First-principles data

When Si0.5Ge0.5 (diamond-type random alloy, Fd-3m) is measured, the highest zone-centre phonon is 490 cm⁻¹ (film, 300 K, Raman scattering). We ran DFT (PBEsol) on zinc-blende SiGe (space group F-43m) (remark: without LO-TO splitting) and found that its highest Γ-point phonon frequency is 407 cm^-1.

When ordered Sn0.125Si0.875 (space group P-4m2) is calculated with DFT (PBEsol) (remark: without LO-TO splitting), the highest Γ-point phonon frequency is 485 cm^-1.

We ran PET-OMAD-S (machine-learned potential) on rock-salt CaTe (remark: without LO-TO splitting) and found that its highest Γ-point phonon frequency is 161 cm^-1.

Experiment gives CaF2 (Fm-3m) a highest zone-centre phonon of 323 cm⁻¹ (fluorite, single crystal, 300 K, Raman spectroscopy). We ran PET-OMat-S (machine-learned potential) on fluorite CaF2 (remark: without LO-TO splitting) and found that its highest Γ-point phonon frequency is 306 cm^-1.